Computed values

With revPBE+D3(BJ), we obtain for InS (C2/m) (remark: without LO-TO splitting) a top zone-centre optical mode of 298 cm^-1. Experimentally, InS (Pnnm) has a highest zone-centre phonon of 317.6 cm⁻¹ (single crystal, 300 K, Raman scattering).